When Ru2VSi [Fm-3m] is calculated with hybrid DFT (HSE06), the ΔEf is -0.90 eV atom⁻¹.

When Ag7PbP3S12 [P21/c] is calculated with optB88-vdW, the cell parameter a is 10.924 Å, the unit-cell parameter b is 9.864 Å, the lattice parameter c is 21.413 Å and the angle β between lattice vectors a and c is 119.09 °.

When ZrTe3O8 [Ia-3, #206] is calculated with DFT-LDA, the theoretical band gap Eg is 3.71 eV.

In the lab, GeS (Pnma) shows a = 10.481, b = 3.646, c = 4.299 Å (diffraction, on the paper's own axes). When orthorhombic germanium monosulfide [Pnma, #62] is calculated with BLYP (remark: it relaxed far from the starting structure), the cell parameter a is 22.177 Å, the unit-cell parameter b is 3.679 Å and the lattice parameter c is 5.001 Å.

We ran r2SCAN+D4 on chalcopyrite cadmium tin arsenide [I-42d, #122] and found that its elastic constant C33 is 77.0 GPa, its elastic constant C44 is 35.6 GPa and its elastic constant C66 is 34.4 GPa.

Experimentally, ZnLa2BaO5 (I4/mcm) has a static permittivity of 20.3 (ceramic, at microwave frequency). We ran B3LYP on ZnLa2BaO5 [I4/mcm, #140] and found that its static dielectric constant κ is 39.6.

When Zn2PN3 [Cmc21] is calculated with r2SCAN-L, the mean atomic volume is 10.5 A^3/atom.

We ran DFT (r2SCAN) on K2EuGeSe5 [P21/c] and found that its cohesion energy is 3.48 eV atom⁻¹.

As measured, GdRh (Pm-3m) has a volume of 20.27 Å³/atom (diffraction). We ran DFT (r2SCAN) on GdRh [Pm-3m] and found that its mean atomic volume is 20.5 A^3/atom.

In the lab, Tl2SeO4 (Pnma) shows a volume of 18.91 Å³/atom (diffraction). When Tl2SeO4 [Pnma] is calculated with B3LYP (remark: it relaxed far from the starting structure), the mean atomic volume is 21.4 A^3/atom.

When BeAlSiO4(OH) [P21/c] is calculated with PBE0, the elastic constant C33 is 324 GPa, the elastic constant C44 is 108 GPa and the elastic constant C66 is 83.0 GPa.

Experiment gives Eu3Sb4S9 (Pnma) a = 16.495, b = 4.031, c = 23.843 Å (diffraction, on the paper's own axes). When Eu3Sb4S9 [Pnma] is calculated with HSEsol, the cell parameter a is 16.323 Å, the unit-cell parameter b is 3.922 Å and the lattice parameter c is 23.747 Å.

Experimentally, Ca2N (R-3m) has a volume of 24.02 Å³/atom (298 K, diffraction). When dicalcium nitride [R-3m, #166] is calculated with RPBE, the mean atomic volume is 25.0 A^3/atom.

When Mo (Im-3m) is measured, the cohesive energy is 157.3 kcal/mol (heat of atomisation at 298 K). When molybdenum is calculated with DFT (r2SCAN), the cohesion energy is 5.62 eV atom⁻¹.

In the lab, LiF (Fm-3m) shows a zone-centre TO phonon of 306 cm⁻¹ (NaCl type, infrared absorption). When lithium fluoride is calculated with BEEF-vdW, the Γ-point TO mode frequency is 262 cm^-1.

We ran LAK on NdFeO3 [Pnma] (remark: in its own antiferromagnetic order; 4f moments left out) and found that its net spin moment is 0.00 μB per atom.